* VMoN₂ in P6₃/mmc: DFT-PBE ρ_calc 7.772 g/cc, average nearest-neighbor distance 2.096 Å, cell parameter a 2.795 Å, lattice constant c 11.05 Å, average nearest-neighbor distance at the 6-coordinate V site 2.066 Å
* β-Li₃PO₄: DFT-PBEsol ρ_calc 2.491 g/cc, average nearest-neighbor distance 1.693 Å, cell parameter a 6.097 Å, cell length b 5.228 Å, lattice constant c 4.842 Å, average nearest-neighbor distance at the 4-coordinate P site 1.554 Å; vs experiment: density 2.46 g/cm³ (lithiophosphate, measured specific gravity), a = 6.13, c = 4.87 Å (powder X-ray diffraction, on the paper's own axes)
* delta′-NbN: DFT-PBE ρ_calc 8.259 g/cc, average nearest-neighbor distance 2.216 Å, cell parameter a 2.984 Å, lattice constant c 5.574 Å, minimum pair distance r_min around Nb sites 2.216 Å; vs experiment: a = 2.968, c = 5.535 Å (δ (NbN II), hexagonal, X-ray powder diffraction); NbN (phase not stated): density 8 g/cm³
* baddeleyite TiO₂: DFT-PBEsol ρ_calc 4.635 g/cc, average nearest-neighbor distance 1.909 Å, cell parameter a 4.780 Å, cell length b 4.862 Å, lattice constant c 5.002 Å, conventional unit cell angle β 100.1 °; vs experiment: density 4.72 g/cm³ (akaogiite)
* MoSSe in P3̄m1: PBE+D3(BJ) ρ_calc 6.207 g/cc, average nearest-neighbor distance 2.464 Å, cell parameter a 3.210 Å, lattice constant c 24.81 Å
* B1 LaS: DFT-PBEsol ρ_calc 5.796 g/cc, average nearest-neighbor distance 2.904 Å, cell parameter a 5.808 Å, average nearest-neighbor distance at the 6-coordinate La site 2.904 Å; vs experiment: density 5.75 g/cm³ (293 K), a = 5.842 Å (NaCl type)
* CdSb in F4̄3m: DFT-PBE ρ_calc 5.559 g/cc, average nearest-neighbor distance 2.832 Å, cell parameter a 6.541 Å, minimum pair distance r_min around Cd sites 2.832 Å; vs experiment: CdSb (Pbca): density 6.92 g/cm³ (300 K)
* In₃Al₂As₃P₂ in R3m: DFT-PBE ρ_calc 4.403 g/cc, average nearest-neighbor distance 2.518 Å, cell parameter a 4.176 Å, lattice constant c 51.33 Å, average nearest-neighbor distance at the 4-coordinate P site 2.522 Å